Computed values

In experiments on C10H6S2 (P-1) at ambient pressure, the volume is 11.80 Å³/atom (298 K, diffraction). With rVV10, we obtain for C10H6S2 (space group P-1) (0.5 GPa) a mean atomic volume of 10.7 Å³ per atom.
With HSE12, we obtain for CuCo2Ni (space group I-4m2) a magnetization M of 1.21 μB/atom.
With HSE06, we obtain for PbSi3 (space group P3m1) a calculated energy gap of 0.00 eV.
Calculations on PbMg2Cl6 (space group P-31m) (+2.25% [1-100]/[11-20] shear strain) with HSE06 yield a calculated energy gap of 5.23 eV.
Calculations on FeCo4Pd2Pt3 (space group Pmm2) (10 GPa) with PBEsol yield a cell parameter a of 2.619 Å, a lattice parameter b of 3.619 Å, a cell length c of 13.11 Å, a crystal density of 14.56 g/cm³, a mean nearest-neighbour distance of 2.584 Å and a shortest Fe–neighbor distance in the first coordination shell of 2.598 Å.
With PBEsol, we obtain for Cd4OS3 (space group Pmn21) (+1.5% uniaxial strain along [100]) a direction-averaged hole mass mh (harmonic mean) of 0.277 m_0, a strain energy of 0.732 meV atom⁻¹ and an applied uniaxial stress (σ > 0 for tension) of 0.711 GPa.
In experiments on unstrained NiAs (niccolite, P63/mmc), the band gap is 0 eV (metallic, no gap). Calculations on nickeline (NiAs) (under biaxial strain of +3% in the (10-10) plane) with revTPSS yield a calculated energy gap of 0.00 eV.
Calculations on CoZn (space group Pmmn) with WC yield an electronic density of states near the Fermi level (within about 0.2 eV) of 0.659 states/eV per atom, an average Fermi velocity of 3.304 10⁵ m/s, a spin polarisation near the Fermi level of -34.67 % and a largest single-site spin moment (m_max) of 1.296 μ_B.
With optPBE-vdW, we obtain for AgY3As2Te2 (space group P-4m2) a direction-averaged hole mass mh (harmonic mean) of 0.880 m_0.
With PBEsol, we obtain for Cs2RhI5 (space group P4/mmm) (remark: doubtful) an electronic density of states near the Fermi level (within about 0.2 eV) of 0.987 states/eV per atom.
Calculations on Co3Si (space group Pm-3m) (ferromagnetic) with PBEsol yield a magnetization M of 0.27 μB/atom.
With PBEsol, we obtain for TiNi2Zn3 (space group P4/mmm) an electronic density of states near the Fermi level (within about 0.2 eV) of 0.708 states/eV per atom.
Calculations on CrAl (space group Fd-3m) with HISS yield a magnetization M of 0.00 μB/atom.
Calculations on Cd3Zn5S4Se4 (space group P3m1) with r2SCAN0 yield a calculated energy gap of 2.71 eV.
Calculations on C4H10Te (space group P1) with MS-PBEl yield a calculated energy gap of 3.05 eV.
Calculations on Rh2RuAl4 (space group R3m) (+1% biaxial strain in the (0001) plane) with r2SCAN (remark: doubtful: the average over energy may be far from the value at the Fermi level itself, and can even change the other way) yield an electronic density of states near the Fermi level (within about 0.2 eV) of 0.645 states/eV per atom.
Calculations on La4SbS7 (space group P-4m2) with r2SCAN yield a ΔHf of -2.01 eV atom⁻¹.
With PET-OMat-S (machine-learned potential), we obtain for La4OsRhFe2Si8 (space group Cm) (under biaxial strain of +1% in the (001) plane) a strain energy of 2.479 meV atom⁻¹ and an average in-plane normal stress (+ tensile, − compressive) of 2.102 GPa.
With PBEsol+DMFT, we obtain for LaNiO4 (space group P-1) a largest persistent d-electron local moment in the paramagnet of 1.053 μ_B and a largest unscreened (instantaneous) d-shell local moment of 1.362 μ_B.
Calculations on Pb5Se4Te (space group P-3m1) with r2SCAN yield an electron band mass of 0.23 m_0.
Calculations on C19H14F6N2 (space group P-1) with optB88-vdW (remark: doubtful) yield a direction-averaged hole mass mh (harmonic mean) of 6.023 m_0.
With r2SCAN-L, we obtain for Ru3PtAl4 (space group Pmmm) (remark: doubtful: it includes the strain energy of another functional's geometry) a ΔHf of -0.82 eV atom⁻¹.
With r2SCAN, we obtain for Ru2RhNi2Ga5 (space group R-3m) (+1% uniaxial strain along [0001], other dimensions held) a reflectivity at 589 nm of 48.04 %, a real part of the complex refractive index at 589 nm of 2.727, an imaginary refractive index (589 nm) of 2.665, a real part of the complex refractive index at 193 nm of 2.508 and an imaginary refractive index (193 nm) of 2.214.
With rSCAN, we obtain for K2SnHfSe4 (space group Imma) (remark: doubtful) an electron band mass of 0.57 m_0.
With HSE06, we obtain for K2S3 (space group Cmc21) (uniaxial strain ∥ [100]: +1.6%) a calculated energy gap of 2.25 eV.
With PBEsol, we obtain for NbW2Re4 (space group I4mm) a mean atomic volume of 15.3 Å³ per atom.
With PBEsol, we obtain for GaAlN2 (space group C2/m) a cell parameter a of 9.703 Å, a lattice parameter b of 2.925 Å, a cell length c of 5.071 Å, a crystal density of 5.845 g/cm³, a mean nearest-neighbour distance of 2.054 Å and a β angle of the conventional unit cell of 99.99 °.
Calculations on MgMnMo2O8 (space group P2) with PBEsol+U yield a magnetization M of 0.42 μB/atom.
With optB88-vdW, we obtain for TiAlO3 (space group Pnma) (under biaxial strain of +4.5% in the (001) plane) a magnetization M of 0.20 μB/atom.
With r2SCAN, we obtain for Ru5Pt4 (space group I4/mmm) a cell parameter a of 8.181 Å, a cell length c of 3.836 Å, a crystal density of 16.63 g/cm³, a mean nearest-neighbour distance of 2.646 Å, a shortest Pt–neighbor distance in the first coordination shell of 2.657 Å and a longest Pt bond length in the first coordination shell of 2.867 Å.
In the lab, PtS (P42/mmc) shows a volume of 18.36 Å³/atom (diffraction). With LDA, we obtain for cooperite (PtS) a mean atomic volume of 18.1 Å³ per atom.
With HSE06+D3(BJ), we obtain for HfSnSe4 (space group P-1) (P-1 site ordering, fraction of unlike pairs = 67%) a calculated energy gap of 0.89 eV.